Simulation summary

Within SevenNet-0 (machine-learned potential), TiRbCsCl₆ [#216] is found to have a bulk modulus of 10 GPa.

hexagonal LaH₃O₃ [#176] (fixed PrH₃O₃ cell) was studied in HSEsol, where its computed band gap equals 5.37 eV.

Ag₃Li [#139] was studied in DFT-PBEsol, where its formation energy equals -0.14 eV per atom.

AlW [#63] was studied in DFT-PBEsol, where its volume equals 15.1 Å³ per atom.

ordered Sn₀.₂₅Ge₀.₇₅O₂ [#12] ((001)-plane biaxial strain: -1%) was studied in PBE0@PBE, where its computed smallest direct gap equals 3.507 eV.

Sn₈AuCo [#21] was studied in DFT-PBE, where its lowest optical phonon at the zone centre (negative if imaginary) equals 42.00 cm⁻¹.

Within DFT-PBE, ordered AlP₀.₅Sb₀.₅ [#160] ([0001] axis strained uniaxially by -2%) is found to have a mean transverse strain of 0.441 %.

In₃Sc₄N₇ [#12] ([010] axis strained uniaxially by +2%) was studied in DFT-r2SCAN (remark: doubtful), where its hole mass (harmonic mean over directions) equals 0.544 m_e.

Within DFT-PBEsol, Li2IrReO6 [R3] (-2% biaxial strain in the (0001) plane) is found to have a volume of 9.7 Å³ per atom.

SbBN2 [P-6m2] was studied in rVV10, where its formation energy equals 1.44 eV per atom.

Within PBE+D3(BJ), MoSeTe [#160] ((0001)-plane biaxial strain: -2.4%) (remark: without LO-TO splitting) is found to have a highest zone-center phonon of 325 cm⁻¹.

Within MACE-MPA-0 (machine-learned potential), ordered GeS₀.₅Te₀.₅ [#8] ((100)-plane biaxial strain: -1.5%) is found to have an energy relative to the unstrained cell of 2.335 meV/atom and a mean in-plane stress, positive in tension of -0.987 GPa.

Within DFT-PBE, TiMnAsSb [#156] is found to have a computed band gap of 0.00 eV.

ScCuCs₂Cl₆ [#164] ((112̄0)-plane biaxial strain: -1%) was studied in DFT-PBEsol, where its lattice constant a equals 7.176 Å, its lattice constant c equals 5.887 Å, its density equals 3.681 g/cm³, its mean distance to the nearest neighbour equals 2.698 Å, its shortest distance from Sc to its first shell of neighbours equals 2.472 Å and its longest distance from Sc to its first shell of neighbours equals 2.476 Å.

CuBr-IV [P4/nmm] (+1.5% biaxial strain in the (001) plane) was studied in r2SCAN+D3(BJ), where its energy relative to the unstrained cell equals 1.201 meV/atom and its mean in-plane stress, positive in tension equals 0.692 GPa.

Within LAK, Co₄NbTi [#166] is found to have a density of states within about 0.4 eV of the Fermi level of 1.279 states/eV per atom.

Within DFT-PBEsol, ordered Sn₀.₅Ge₀.₅N [#122] is found to have a volume of 14.2 Å³ per atom.

RuCuBaAs₂ [#119] ([001] axis strained uniaxially by +3%) was studied in DFT-PBE, where its density of states within about 0.2 eV of the Fermi level equals 0.777 states/eV per atom, its energy relative to the unstrained cell equals 2.705 meV/atom and its uniaxial stress, positive in tension equals 1.351 GPa.

SnNb₃ [#221] (under biaxial strain of -1.5% in the (111) plane, other dimensions fixed) was studied in DFT-PBEsol (remark: doubtful), where its mean Fermi velocity equals 3.122 10⁵ m/s.

Cd₂SrSb₂ [#164] ((101̄0)-plane biaxial strain: +1.5%) was studied in DFT-PBE, where its volume equals 32.1 Å³ per atom. Measurements on unstrained Cd2SrSb2 (P-3m1) find a volume of 30.04 Å³/atom (diffraction).

Within WC, Cs4HFCl2 [Cmmm] (remark: doubtful) is found to have an electron effective mass of 0.83 electron masses.

Within DFT-PBEsol, Ti₂ZrNbSi₄ [#47] is found to have a volume of 15.3 Å³ per atom.

Within r2SCAN+rVV10, PbF₂ [#225] (remark: without LO-TO splitting) is found to have a highest zone-center phonon of 255 cm⁻¹. In the lab, it shows a highest zone-centre phonon of 257 cm⁻¹ (300 K, Raman scattering).

Within DFT-r2SCAN, Ruddlesden-Popper Sr2TiO4 [I4/mmm] (at 4 GPa) is found to have a hole mass (harmonic mean over directions) of 1.476 m_e.

SnBi₂MgO₆ [#8] was studied in DFT (LDA), where its electron effective mass equals 0.69 electron masses.

Within DFT-PBE, CuSc₂NaO₄ [#12] (remark: doubtful) is found to have a hole mass (harmonic mean over directions) of 1.769 m_e.

Within DFT-r2SCAN, AuCs [#221] ([111] axis strained uniaxially by -0.75%) is found to have a computed smallest direct gap of 1.502 eV.

ordered Cd₀.₅Mg₀.₅Se [#156] was studied in MACE-MPA-0 (machine-learned potential) (remark: without LO-TO splitting), where its highest zone-center phonon equals 251 cm⁻¹.

Within CHGNet 0.3.0 (machine-learned potential), TiZrSr₂O₆ [#87] (sheared by +5.4% between the [100] and [001] axes) is found to have an energy relative to the unstrained cell of 7.250 meV/atom and a shear stress of 3.302 GPa.

Within MACE-MPA-0+D3(BJ) (machine-learned potential), PbSrBr₄ [#129] is found to have a formation energy of -1.67 eV per atom.

Within DFT-PBEsol, AlGa₇P₂As₆ [#146] ((0001)-plane biaxial strain: +2.4%) is found to have a lattice constant a of 9.933 Å, a lattice constant c of 11.73 Å, a density of 5.101 g/cm³, a mean distance to the nearest neighbour of 2.413 Å, a shortest distance from As to its first shell of neighbours of 2.437 Å and a longest distance from As to its first shell of neighbours of 2.549 Å.

SnS [#187] was studied in DFT-PBEsol (remark: without LO-TO splitting), where its highest zone-center phonon equals 129 cm⁻¹.